compound; space group; system; lab value; theory; remark; result
GeSb₂S₄; R3m; -; -; DFT (LDA); -; "calculated widest gap in the density of states around EF 0.219 eV; calculated gap between the highest occupied and lowest unoccupied levels 0.219 eV"
scheelite-type hafnium germanate; -; neutral germanium vacancy defect, 24-site supercell; -; DFT-PBE; -; "calculated widest gap in the density of states around EF 3.390 eV; calculated gap between the highest occupied and lowest unoccupied levels 0.372 eV"
HfSnO₄; Cmmm; neutral oxygen vacancy defect (next to 1 Hf and 2 Sn), in-plane biaxial strain of +3%, (001)-oriented ({001} in the tetragonal setting), supercell size 24 atoms; -; DFT-HSE06; -; "calculated widest gap in the density of states around EF 1.878 eV; calculated gap between the highest occupied and lowest unoccupied levels 1.878 eV"
zirconia; Pnma; neutral oxygen vacancy defect (2-fold site), 24-site supercell; ZrO2 (phase not stated): band gap 5.8 eV (gate oxide); DFT-PBEsol; -; "calculated widest gap in the density of states around EF 3.041 eV; calculated gap between the highest occupied and lowest unoccupied levels 1.113 eV"
CdZn₃S₃Te; P3m1; selenium replacing tellurium, 1 in every 4 substituted; -; GLLB-SC; -; "calculated widest gap in the density of states around EF 1.093 eV; calculated gap between the highest occupied and lowest unoccupied levels 1.093 eV"
anatase-type SnO2; I41/amd; As substituting for O, 1 in 20; SnO2 (phase not stated): band gap 3.5 eV (approximate value, undoped n-type); DFT-PBEsol; -; "calculated widest gap in the density of states around EF 0.388 eV; calculated gap between the highest occupied and lowest unoccupied levels 0.000 eV"
scandium oxide; R3̄c; -; Sc2O3 (cubic, Ia-3): band gap 6.0 eV; LAK; -; "calculated widest gap in the density of states around EF 4.846 eV; calculated gap between the highest occupied and lowest unoccupied levels 4.846 eV"
In₂GaAlS₆; R3; neutral indium vacancy defect (site 2 of 2), 30-site supercell; -; DFT-PBEsol; -; "calculated widest gap in the density of states around EF 0.951 eV; calculated gap between the highest occupied and lowest unoccupied levels 0.000 eV"
TaNbO₅; Pm; nitrogen replacing oxygen (next to 2 Ta), 1 in every 20 substituted; -; r2SCAN+D3(BJ)-ATM; -; "calculated widest gap in the density of states around EF 1.311 eV; calculated gap between the highest occupied and lowest unoccupied levels 1.311 eV"
InGaAl₂Se₆; P1; -; -; PBE0; -; "calculated widest gap in the density of states around EF 2.979 eV; calculated gap between the highest occupied and lowest unoccupied levels 2.979 eV"
ordered Al₀.₂₅In₀.₇₅P; P4̄3m; -; Al0.25In0.75P (alloy, P63mc): band gap 2.05 eV (nanostructure, 300 K, cathodoluminescence); DFT-HSE06; -; "calculated widest gap in the density of states around EF 2.029 eV; calculated gap between the highest occupied and lowest unoccupied levels 2.029 eV"
Ga3AlP4; Amm2; -; -; DFT-PBE; -; "calculated widest gap in the density of states around EF 1.556 eV; calculated gap between the highest occupied and lowest unoccupied levels 1.556 eV"
SnPtS2Se2; P3m1; -; -; r2SCAN0; -; "calculated widest gap in the density of states around EF 1.800 eV; calculated gap between the highest occupied and lowest unoccupied levels 1.800 eV"
BiSbSeTe₂; Pm; -; -; r2SCAN+D3(BJ); -; "calculated widest gap in the density of states around EF 0.222 eV; calculated gap between the highest occupied and lowest unoccupied levels 0.222 eV"
beta-tin nitride; -; aluminum replacing tin, 1 in every 12 substituted; undoped Sn3N4 (γ, spinel, Fd-3m): band gap 1.6 eV (direct, approximate); DFT-r2SCAN; -; "calculated widest gap in the density of states around EF 0.978 eV; calculated gap between the highest occupied and lowest unoccupied levels 0.000 eV"
calcite-type strontium carbonate; R3̄c; cadmium replacing strontium, 1 in every 8 substituted; -; r2SCAN+rVV10; -; "calculated widest gap in the density of states around EF 4.640 eV; calculated gap between the highest occupied and lowest unoccupied levels 4.640 eV"
2H-molybdenum ditelluride; -; -; band gap 0.88 eV (2H, 300 K, infrared measurement at ambient conditions); DFT-r2SCAN; -; "calculated widest gap in the density of states around EF 0.880 eV; calculated gap between the highest occupied and lowest unoccupied levels 0.880 eV"
In₂GaAlO₆; P6̄m2; neutral gallium antisite on the indium site, 30-site supercell; -; r2SCAN+rVV10; -; "calculated widest gap in the density of states around EF 2.306 eV; calculated gap between the highest occupied and lowest unoccupied levels 2.306 eV"
W₃MoS₅Se₃; Cm; bismuth replacing selenium (site 1 of 3), 1 in every 6 substituted; -; r2SCAN+rVV10; doubtful: the moment doesn't fit the electron count, so bands are partly filled on this k-mesh; "calculated widest gap in the density of states around EF 0.721 eV; calculated gap between the highest occupied and lowest unoccupied levels 0.000 eV"
WMoSeTe₃; P3m1; -; -; DFT-HSE06; -; "calculated widest gap in the density of states around EF 1.080 eV; calculated gap between the highest occupied and lowest unoccupied levels 1.080 eV"
MoWTe2Se2; P3m1; -; -; DFT-r2SCAN; -; "calculated widest gap in the density of states around EF 0.820 eV; calculated gap between the highest occupied and lowest unoccupied levels 0.820 eV"
Bi4Te3Se3; -; sheet; -; DFT-HSE06; -; "calculated widest gap in the density of states around EF 1.350 eV; calculated gap between the highest occupied and lowest unoccupied levels 1.350 eV"
Sc2InAlO6; R3; Cd substituting for Al, 1 in 4; -; DFT-PBEsol; -; "calculated widest gap in the density of states around EF 3.205 eV; calculated gap between the highest occupied and lowest unoccupied levels 0.000 eV"
ordered AlSe₀.₅S₀.₅; -; iodine replacing selenium in a sheet, 1 in every 9 substituted; -; DFT-PBE; doubtful: the moment doesn't fit the electron count, so bands are partly filled on this k-mesh; "calculated widest gap in the density of states around EF 1.849 eV; calculated gap between the highest occupied and lowest unoccupied levels 0.000 eV"
germanium nitride; I4̄3d; neutral germanium self-interstitial, 28-site supercell; -; PBEsol0; -; "calculated widest gap in the density of states around EF 1.705 eV; calculated gap between the highest occupied and lowest unoccupied levels 1.705 eV"
ordered Si₀.₅Ge₀.₅C; P4̄m2; nitrogen replacing carbon (next to 4 Si), 1 in every 16 substituted; -; DFT-HSE06; -; "calculated widest gap in the density of states around EF 1.898 eV; calculated gap between the highest occupied and lowest unoccupied levels 0.000 eV"
Mg₂InAl₃O₈; Cm; neutral oxygen vacancy defect (site 6 of 8), 56-site supercell; -; HSE06+D3(BJ)-ATM; -; "calculated widest gap in the density of states around EF 2.636 eV; calculated gap between the highest occupied and lowest unoccupied levels 2.636 eV"
In₂GaAl₃N₆; P3m1; selenium replacing nitrogen (site 6 of 6), 1 in every 18 substituted; -; r2SCAN+D3(BJ)-ATM; -; "calculated widest gap in the density of states around EF 1.312 eV; calculated gap between the highest occupied and lowest unoccupied levels 0.000 eV"
magnesium orthogermanate; Fd3̄m; -; Mg2GeO4 (spinel, Fd-3m): optical gap 5.1 eV (film, spectroscopic ellipsometry); HSE06@PBE; -; "calculated widest gap in the density of states around EF 5.197 eV; calculated gap between the highest occupied and lowest unoccupied levels 5.197 eV"
macedonite (lead titanate); -; -; -; DFT-PBE; -; "calculated widest gap in the density of states around EF 1.722 eV; calculated gap between the highest occupied and lowest unoccupied levels 1.722 eV"
GeSi₅; P2/m; neutral silicon vacancy defect (site 3 of 5), 24-site supercell; -; PBE0@PBE; doubtful: the cell, or its vacuum, may be too small for this result; "calculated widest gap in the density of states around EF 1.350 eV; calculated gap between the highest occupied and lowest unoccupied levels 1.350 eV"
chromium silicon telluride; -; nanosheet; -; HSEsol; -; "calculated widest gap in the density of states around EF 1.089 eV; calculated gap between the highest occupied and lowest unoccupied levels 1.089 eV; maximum local spin moment 3.452 μ_B"